Computed values

* GaNbO4 (space group C2/m): PBEsol (remark: without LO-TO splitting) highest phonon wavenumber at q = 0 (without LO–TO splitting) 904 cm^-1
* HgInGaTe4 (space group I-4): PET-OMat-S (machine-learned potential) (remark: without LO-TO splitting) highest phonon wavenumber at q = 0 (without LO–TO splitting) 196 cm^-1
* KSnFI2 (space group P21/m), -1.5% biaxial strain in the (001) plane: LDA calculated minimum direct band gap 2.583 eV
* BiAg$_2$NaBr$_4$Cl$_2$ (space group P1): PET-OMat-S (machine-learned potential) heat of formation -0.95 eV per atom
* brookite TiO$_2$ (space group Pbca), -0.8% uniaxial strain along [001]: GFN1-xTB (tight binding) atomic volume 9.6 Å³/atom [experiment: unstrained TiO2 (Pbca): volume 10.72 Å³/atom (diffraction)]
* VTi$_2$CN$_2$ (space group Cm): r2SCAN net spin moment 0.23 μB/atom
* AlCrMnB$_2$ (space group C2/m): PET-OMat-S (machine-learned potential) G$_H$ 138.9 GPa, E$_{Hill}$ 341.2 GPa, highest Gamma-point phonon wavenumber of the calculated cell 897.9 cm^-1, formation energy referenced to the Cmmm phases of Mn$_2$AlB$_2$ and Cr$_2$AlB$_2$ -6.067 meV per atom, ν$_{VRH}$ 0.229, longitudinal acoustic velocity (polycrystalline average) 8.402 km/s
* LiHgBr3 (space group C2/m), +1% biaxial strain in the (001) plane, other dimensions held: CHGNet 0.3.0+D3(BJ) (machine-learned potential) (remark: without LO-TO splitting) highest phonon wavenumber at q = 0 (without LO–TO splitting) 216 cm^-1
* TiCs$_2$Br$_4$Cl$_2$ (space group I4/mmm): PBEsol atomic volume 32.2 Å³/atom
* WSn2S2Se4 (space group P3m1): rVV10 heat of formation -0.27 eV per atom
* Al$_4$Zn$_2$Pr$_2$SiGe (space group Amm2): PET-OMat-S (machine-learned potential) bulk modulus K 75 GPa
* CuPd$_2$Sc (space group P4/mmm): LDA heat of formation -0.75 eV per atom
* AlAuNb (space group P$\bar{6}$m2): GAM (remark: without LO-TO splitting) highest phonon wavenumber at q = 0 (without LO–TO splitting) 345 cm^-1
* Pd$_4$CdSc (space group F$\bar{4}$3m), on the lattice of ScCdNi4: r2SCAN lowest zone-center optical phonon frequency (negative if imaginary) -81.60 cm^-1
* Cd$_2$RbBO$_3$BrCl (space group R3): GAM (remark: doubtful: it includes the strain energy of another functional's geometry) heat of formation -1.54 eV per atom
* CuMgP (space group F$\bar{4}$3m): evGW0@r2SCAN calculated band-gap energy 1.21 eV
* Pd$_2$Ta (space group Immm), -0.75% uniaxial strain along [001]: r2SCAN longest Ta bond length in the first coordination shell 2.874 Å, mean transverse normal strain 0.232 %
* InGaSTe (space group P-3m1): PET-MAD-S 1.6+D3(BJ) (machine-learned potential) elastic modulus C$_{44}$ 11.71 GPa, ν$_{VRH}$ 0.256
* Ga$_3$AlCaO$_7$ (space group P1): LDA (remark: doubtful: it includes the strain energy of another functional's geometry) heat of formation -2.56 eV per atom
* In$_2$Pt$_2$CdMg (space group P$\bar{4}$m2), -1% biaxial strain in the (001) plane: rMS-RPBEl N(E) within ~0.2 eV of E$_F$ 0.406 states/eV per atom
* SnHf$_3$ (space group Pm$\bar{3}$n): HSEsol N(E) within ~0.4 eV of E$_F$ 0.892 states/eV per atom
* Ba3HfZrTiO9 (space group P3m1): LDA (remark: doubtful: it includes the strain energy of another functional's geometry) formation energy referenced to the P$\bar{3}$m1 phases of Ba$_3$HfZr$_2$O$_9$ and Ba$_3$HfTi$_2$O$_9$ 0.190 meV per atom
* GaAg$_2$Y$_2$ (space group Cmmm), on the lattice of Y2Cu2Ga: r2SCAN N(E) within ~0.2 eV of E$_F$ 0.537 states/eV per atom
* SnZnMg (space group P6$_3$/mmc): PET-OMAD-S (machine-learned potential) atomic volume 20.0 Å³/atom